[PBEsol] LaCoIn6 [P4/mmm]: bulk modulus B = 69 GPa
[PBEsol] tetragonal Ag2Al8Ni3Rh3 [P4/mmm]: bulk modulus B = 165 GPa
[PET-MAD-S 1.6 (machine-learned potential)] RbKP6 [P4/nbm]: bulk modulus B = 9 GPa
[EAM (force field)] Fe4Ni3Pt2 [Imm2]: bulk modulus B = 175 GPa
[PBEsol] Ti4FeCu3 [P4/mmm]: bulk modulus B = 155 GPa
[PET-OMat-S (machine-learned potential)] LaGaO3 [Imma]: bulk modulus B = 158 GPa; vs observed: LaGaO3 (Pnma): bulk modulus 172 GPa (isothermal equation of state from diffraction to 2.2 GPa)
[EAM (force field)] orthorhombic Co5NiPt4 [Pmmm]: bulk modulus B = 212 GPa
[PET-MAD-S 1.6 (machine-learned potential)] tetragonal PbTi7 [I4/mmm]: bulk modulus B = 90 GPa
[optB88-vdW] rhombohedral K2TeI6 (potassium hexaiodotellurate) [R-3]: bulk modulus B = 14 GPa
[PET-MAD-S 1.6 (machine-learned potential)] TaNb2Si6 [I212121], I212121 order with 67% unlike pairs: bulk modulus B = 163 GPa
[r2SCAN] rhombohedral Al7As4PSb2 [R3m]: bulk modulus B = 70 GPa
[PET-OMat-S (machine-learned potential)] AgZn2AlSe4 [Pm]: bulk modulus B = 51 GPa
[PBEsol] orthorhombic CsPo [Pbam]: bulk modulus B = 14 GPa
[PBEsol] rhombohedral OSiY [R-3m]: bulk modulus B = 114 GPa
[MACE-MPA-0 (machine-learned potential)] orthorhombic BaMg5Ni2 [Immm]: bulk modulus B = 35 GPa
[PBEsol] hexagonal HfNi7 [P-6m2]: bulk modulus B = 209 GPa
[PBEsol] Ba2OsN2 [I4/mmm]: bulk modulus B = 65 GPa
[PET-OMat-S (machine-learned potential)] monoclinic CdHgSe4Sn2 [P2/m]: bulk modulus B = 51 GPa
[LDA] tetragonal IrZr [P4/mmm]: bulk modulus B = 230 GPa
[HSE06] BaSnO3 [R-3m]: bulk modulus B = 104 GPa; vs observed: BaSnO3 (cubic perovskite, Pm-3m): bulk modulus 176 GPa (powder, 300 K, high-pressure synchrotron x-ray diffraction)
[SevenNet-l3i5 (machine-learned potential)] Mo3V2 [P4/mmm]: bulk modulus B = 252 GPa
[PBEsol] tetragonal Al5NbW2 [I4/mmm], at the lattice parameters of Ti2NbAl5: bulk modulus B = 151 GPa
[MACE-MPA-0 (machine-learned potential)] orthorhombic Ge4Pd7 [Imm2]: bulk modulus B = 128 GPa
[Stillinger-Weber (force field)] orthorhombic Cd3S2Te2Zn [Pmm2]: bulk modulus B = 55 GPa